With r²SCAN, we obtain for lanthanum orthoferrite (LaFeO3) a B0 of 175 GPa. In the lab, it shows a bulk modulus of 175 GPa (powder, 110 K, high-pressure neutron diffraction to 6.4 GPa).

Calculations on MoOBr3 (P42nm) with r2SCAN+U+rVV10 yield a B0 of 18 GPa.

Calculations on Y9Sb7O24 (Cmm2) with r²SCAN yield a B0 of 90 GPa.

Calculations on TiVB4 (P6/mmm) with r²SCAN yield a B0 of 277 GPa.

Calculations on Heusler Co2TiSn (Fm-3m) with GGA-PBEsol yield a B0 of 187 GPa.

With r2SCAN+rVV10, we obtain for CsYSn4S10 (Cm) a B0 of 21 GPa.

Calculations on K3DyF6 (P21/c) with r²SCAN yield a B0 of 35 GPa.

Calculations on FrK2As (P63cm) with r²SCAN yield a B0 of 12 GPa.

With r²SCAN, we obtain for RhIn2 (Fm-3m) a B0 of 107 GPa.

With r2SCAN+U, we obtain for MgV3Si2O8 (C2/c) a B0 of 199 GPa.

With r2SCAN+rVV10, we obtain for InSn3Sb (R3m) a B0 of 45 GPa.

With r²SCAN, we obtain for K3MnGa2O6(OH)4 (P1) a B0 of 28 GPa.

Calculations on NaMnNbO3 (P3m1) with r2SCAN+U yield a B0 of 142 GPa.

With r²SCAN, we obtain for MgSc2ZrO6 (R3) a B0 of 173 GPa.

Calculations on zinc-blende GeSi with r²SCAN yield a B0 of 84 GPa.

With GGA-PBEsol, we obtain for Hf2Mn4Zn3C3 (Cmcm) a B0 of 191 GPa.

With r2SCAN+rVV10, we obtain for Pd5Hg8Te2 (P-4m2) a B0 of 88 GPa.

With r2SCAN+rVV10, we obtain for BeO (F-43m) a B0 of 228 GPa. Experiment gives BeO (P63mc) a bulk modulus of 240 GPa.

Calculations on WN (Pnma) with r²SCAN yield a B0 of 371 GPa. Measurements on WN (P-6m2) find a bulk modulus of 342 GPa (powder, hydrostatic volume compression).

Calculations on K2CuMn2(SH)S3 (Cm) with r²SCAN yield a B0 of 25 GPa.

Calculations on Rh2P (Fm-3m) with GGA-PBEsol yield a B0 of 256 GPa.

With r²SCAN, we obtain for Th2TiWN6 (Fm-3m) a B0 of 259 GPa.

With r2SCAN+U, we obtain for CuCdO2 (P2/c) a B0 of 146 GPa.

Calculations on Ca3NbO6 (P21) with r²SCAN yield a B0 of 115 GPa.

Calculations on FeO (P21/c) with r2SCAN+U yield a B0 of 100 GPa. In the lab, FeO (wüstite, Fm-3m) shows a bulk modulus of 153 GPa (298 K, isothermal, K' fixed at 4).

With r2SCAN+rVV10, we obtain for C3HBN (P-3m1) a B0 of 138 GPa.

Calculations on SiI4 (Pbcn) with r²SCAN yield a B0 of 3 GPa.

With r²SCAN, we obtain for Li2B3O4N (Cmc21) a B0 of 189 GPa.

Calculations on LiCr2Re2F15 (C2/c) with r2SCAN+U yield a B0 of 29 GPa.

With r2SCAN+U, we obtain for NiIrO4 (P-421m) a B0 of 194 GPa.

Calculations on D022 Pd3Tl with r²SCAN yield a B0 of 150 GPa.

Calculations on Zr3TaN4 (R-3m) with r²SCAN yield a B0 of 283 GPa.